Calculated properties

compound & symmetry & theory & volume [Å³/atom] & measured \\
\hline
Co3O4 & Fd-3m & vdW-DF-cx & 9.2 & volume 9.43 Å³/atom (296 K, diffraction) \\